Calculated properties

When Ga₃PAs₂ [Imm2] (-2.25% [001] uniaxial strain) is calculated with GW (G₀W₀@PBEsol), the calculated E_gap is 1.33 eV. When Cu₂CdSnO₄ [P-31m] is calculated with DFT (r2SCAN), the volume is 13.8 Å3/atom. When Al2AsSb [R3m] is calculated with PET-OMAD-S (machine-learned potential), the volume is 25.9 Å3/atom. We ran MACE-MPA-0+D3(BJ) (machine-learned potential) on a sheet of Bi2Se3 and found that its average in-plane Young's modulus Y_2D is 47.28 N/m. In experiments on SiC (P3m1), the volume is 10.34 Å³/atom (diffraction). We ran DFT-PBE on 19H-silicon carbide and found that its volume is 10.5 Å3/atom. When Pb₇S₄Se₃ [R-3m] (-3% [11-20] uniaxial strain) is calculated with DFT-PBE, the total energy per atom referenced to zero strain is 5.004 meV/atom and the uniaxial tensile stress (negative in compression) is -1.885 GPa. We ran AM05 on TaSi3C4 [Cm] (+0.5% biaxial strain in the (100) plane) and found that its electronic density of states near the Fermi level (within about 0.2 eV) is 0.211 states/eV per atom. When Fe₂CoNi [P4/mmm] (+1% (100) biaxial strain) is calculated with PET-OMat-S (machine-learned potential), the total energy per atom referenced to zero strain is -0.036 meV/atom and the mean in-plane stress σ_∥ (positive = tensile) is -0.067 GPa. When LaMnSO₆ [C2/c] is calculated with DFT (r2SCAN), the largest single-site spin moment (m_max) is 3.720 μB. We ran DFT-PBE on AlAu [R-3m] (remark: doubtful) and found that its average Fermi velocity is 11.08 10⁵ m/s. When BaPbHf₂O₆ [P4/mmm] is calculated with PW91, the calculated minimum direct band gap is 3.495 eV. When GaAlSb₂ [Cm] (+2.4% (001) biaxial strain) is calculated with HSE06@PBE, the calculated E_gap is 0.57 eV. When MgCd₂Mn₃Te₆ [P4/mmm] (under 2 GPa) is calculated with DFT-PBEsol, the electronic density of states near the Fermi level (within about 0.4 eV) is 0.394 states/eV per atom, the electron spin polarization in an energy window around E_F is -9.42 % and the largest single-site spin moment (m_max) is 4.049 μB. When Cr₃Pt₉Ga₄ [P4/mmm] is calculated with DFT-PBE, the largest single-site spin moment (m_max) is 3.070 μB. When Ge₃Hf₃N₈ [R3] is calculated with DFT-PBE, the formation energy from the elements is -0.64 eV/atom. We ran DFT-PBE on MoTa₂VO₈ [Cm] (-1% (001) biaxial strain) and found that its longest center-to-vertex distance in the Mo coordination polyhedron is 1.772 Å and its (001) out-of-plane strain is 0.909 %. When K₃GaSe₃ [P2₁/c] (-4.5% (010) biaxial strain) is calculated with HSE06@PBE, the calculated E_gap is 2.96 eV. When MnCoPt₆ [R-3m] is calculated with DFT-PBEsol, the total magnetic moment per atom is 0.77 μB/atom. When W₂MoGeSi₅ [I4mm] is calculated with rSCAN, the volume is 13.7 Å3/atom. When BeCdSeTe [R3m] is calculated with DFT-PBEsol, the formation energy from the elements is -0.19 eV/atom. We ran PET-OMat-S (machine-learned potential) on Mo₂Pt₄NiSi₅ [Pm] (+1% [001] uniaxial strain) and found that its volume is 14.9 Å3/atom. We ran DFT-PBEsol on Li₂TaNbO₆ [R-3] and found that its calculated E_gap is 2.90 eV. We ran PET-OMAD-S (machine-learned potential) on SrCu2TiSe4 [Ama2] and found that its Voigt–Reuss–Hill shear modulus is 16.90 GPa and its Young's modulus E in the Hill approximation is 44.69 GPa. We ran DFT-PBE on Ta₅SbAs₃ [Cm] and found that its electronic density of states near the Fermi level (within about 0.2 eV) is 0.330 states/eV per atom.